Computed values

Sn2ZnLu (P4/nmm, tetragonal), (100) surface, 8.5 Å thin film | PBEsol | theoretical E_gap: 0.00 eV
La2Rh2Au (P2/m) | HSE06 | theoretical E_gap: 0.00 eV
AlYMgGe2 (P3m1, trigonal) | r²SCAN | theoretical E_gap: 0.00 eV
Zn4HgSeTe4 (Cm, monoclinic), (010) surface, 6.4 Å thin film | HISS | theoretical E_gap: 2.68 eV
ZnAg6Ca2 (P-3m1, trigonal) | r²SCAN | theoretical E_gap: 0.00 eV
SnRh2Y3, slab model of the (101) surface, ~10 Å thick, indexed on the ordered crystal's axes | BLYP | theoretical E_gap: 0.00 eV
Ga3NPAs (Imm2), (010) surface, 5.5 Å film | HSEsol | theoretical E_gap: 0.58 eV
VB (Pnma) | HSE06 | theoretical E_gap: 0.00 eV; vs experiment: VB (Cmcm): band gap = 0 eV (metallic, no gap)
AlGa3P3Sb (R3m, rhombohedral), (11-20) surface, 7.9 Å thin film | HSE06 | theoretical E_gap: 1.56 eV
RuCs2O2Cl4 (I4/mmm, tetragonal), (100) surface, 14.5 Å thin film | HISS+SOC | theoretical E_gap: 3.74 eV
CoLaBN (P4/nmm, tetragonal), (100) surface, 5.5 Å thin film | HSEsol+SOC | theoretical E_gap: 0.00 eV
Mg2ScPd2 (P-3m1) | PBEsol | theoretical E_gap: 0.00 eV
beta-BeO | HSE06 | theoretical E_gap: 9.18 eV; vs experiment: BeO (P63mc): band gap = 10.59 eV (ground-state structure, not zinc-blende; at Γ)
Ni4YLa3O10 (Pm, monoclinic) | HSE06 | theoretical E_gap: 3.33 eV
CuCaAs (P-6m2, hexagonal), (11-20) surface, 4.1 Å thin film | HSE06 | theoretical E_gap: 0.75 eV
NiS (P42/mmc) | PBEsol+DMFT | theoretical E_gap: 0.00 eV; vs experiment: NiS (hexagonal NiAs-type, low-temperature phase, P63/mmc): band gap = 0.15 eV (single crystal, optical reflectivity)
CdO (Pm-3n, cubic), (111) surface, 5.4 Å thin film | HSE06 | theoretical E_gap: 2.41 eV; vs experiment: bulk CdO (Fm-3m): optical gap = 2.1 eV (mostly optical data, may exceed electronic gap)
GaIr2Ta, slab model of the (100) surface, ~8 Å thick ({110} of the parent tetragonal lattice), outermost Ga replaced by Si | r²SCAN | theoretical E_gap: 0.00 eV
SnCl2 (C2/m, monoclinic), freestanding sheet, 1L nanosheet | LDA | theoretical E_gap: 2.20 eV; vs experiment: bulk SnCl2 (Pnma): band gap = 3.9 eV (300 K, diffuse reflectance)
Rh2FeHf3 (P4/mmm, tetragonal), (110) surface, 8.8 Å thin film | LDA | theoretical E_gap: 0.00 eV
VZnO3 (Pnma, orthorhombic) | HSE06 (remark: doubtful) | theoretical E_gap: 1.55 eV
Mo5S6Se4 (Cm, monoclinic) | r2SCAN+D3(BJ)-ATM | theoretical E_gap: 0.99 eV
HfZr5C4 (C2/m) | HSE06 | theoretical E_gap: 0.00 eV
Pd8Si2P (C2/m, monoclinic), (110) surface, 7.7 Å thin film | HSE06 | theoretical E_gap: 0.00 eV